DFT results

1. NiO (space group P4_2/mmc, no. 131), [100] axis strained by +2%, remaining dimensions unchanged: DFT-PBE ΔE vs. the undeformed cell 3.317 meV per atom, longitudinal stress in uniaxial tension (+) or compression (−) 5.155 GPa
2. TiF2Br2 (space group Cmmm, no. 65), +0.8% (010) biaxial strain: PBE+D3(BJ) ΔE vs. the undeformed cell 1.167 meV per atom, mean in-plane normal stress in the tension-positive convention 1.141 GPa
3. PtAs2 (space group C2/c, no. 15): PET-OMat-S (machine-learned potential) arithmetic mean of the Voigt and Reuss shear moduli 41.08 GPa, Young's modulus (Voigt–Reuss–Hill average) 106.1 GPa, isotropic Poisson ratio (VRH) 0.291, longitudinal acoustic velocity (polycrystalline average) 3.885 km/s, transverse wave speed cT in a polycrystalline solid 2.107 km/s, Debye temperature from elastic constants 255.2 K [experiment: PtAs2 (Pa-3): Debye temperature 325 K (approximate)]
4. InNbS4 (space group P-6m2, no. 187), +1% axial strain in the [11-20] direction: optB88-vdW mean atomic volume 21 A^3/atom
5. SnS2, sheet, +0.75% biaxial strain in its plane: DFT (LDA) ΔE vs. the undeformed cell 0.998 meV per atom, avg. in-plane σ2D (tension > 0) 0.706 N/m
6. SnHfO3 (space group Pm-3m), at 3 GPa: WC hole effective mass (harmonic mean over directions) 0.372 mₑ
7. NbMn2Al (space group Fm-3m, no. 225): WC calculated band-gap energy 0.0 eV
8. TiVGe4 (space group F222): DFT-PBE lowest optical-branch frequency at the BZ center (negative for an imaginary mode) 74.20 cm⁻¹
9. YSc2GaN4 (space group P4/mmm, no. 123), -0.75% (001) biaxial strain: DFT-PBE mean atomic volume 12 A^3/atom
10. LiCuO2 (space group P3m1, no. 156), shear strain of +5.4% between the [11-20] and [0001] directions: DFT-PBEsol (remark: doubtful: the cell may not be fully relaxed) ΔE vs. the undeformed cell 0.071 meV per atom, shear stress -0.052 GPa
11. Y2O3 (space group Pbcn, no. 60): DFT-PBE (remark: without LO-TO splitting) top zone-centre optical mode 551 cm⁻¹ [experiment: Y2O3 (Ia-3): highest zone-centre phonon 592 cm⁻¹ (powder, Raman)]
12. RbAlSiO4 (space group P6_3, no. 173), -1.5% axial strain in the [11-20] direction: HSE06@PBE calculated smallest direct gap 6.338 eV
13. Sr2ScNbO6 (space group P4/mmm, no. 123): DFT-r2SCAN formation energy -3.4 eV atom⁻¹
14. CdZnMo2O8 (space group P2), +1.6% biaxial strain in the (100) plane, other dimensions held: PET-OMat-S (machine-learned potential) ΔE vs. the undeformed cell 4.276 meV per atom, mean in-plane normal stress in the tension-positive convention 3.280 GPa
15. Zr2Mo2C3Si (space group P6_3mc, no. 186), -0.75% axial strain in the [1-100] direction: DFT-PBEsol mean atomic volume 13 A^3/atom
16. InOBr (space group Fddd): DFT-PBEsol (remark: doubtful: it includes the strain energy of another functional's geometry) formation energy -1.0 eV atom⁻¹
17. CdZn3O4 (space group Amm2, no. 38), -0.5% (001) biaxial strain: DFT-PBE (remark: doubtful: the gap is so narrow that the bands may be inverted) hole effective mass (harmonic mean over directions) 0.162 mₑ
18. Pd4PtGe (space group P-6m2, no. 187): DFT (LDA) (remark: doubtful: it includes the strain energy of another functional's geometry) formation energy -0.2 eV atom⁻¹
19. TiGeSi (space group Fdd2, no. 43): DFT (LDA) D(E) averaged from about 0.2 eV below to about 0.2 eV above EF 0.372 states/eV per atom
20. TaW2 (space group Fmmm, no. 69), -2% axial strain in the [100] direction: DFT-PBEsol mean atomic volume 16 A^3/atom
21. YCrGe3 (space group P63/mmc), spins alternating (0001) planes: DFT-r2SCAN net magnetization 0.0 μ_B/atom
22. Heusler FeCo2In (space group Fm-3m), +3% biaxial strain in the (001) plane: PET-OMat-S (machine-learned potential) mean atomic volume 14 A^3/atom [experiment: unstrained FeCo2In (Fm-3m): volume 11.67 Å³/atom (diffraction)]
23. Hf2ZrS4Se2, 2D form, uniaxial Δa/a0 = +3.2%, with a the shortest lattice vector: DFT-r2SCAN ionization potential (IP) 6.5 eV
24. CdHgPBr (space group Pmm2), +0.5% uniaxial strain along [010]: DFT-PBEsol lowest optical-branch frequency at the BZ center (negative for an imaginary mode) 50.90 cm⁻¹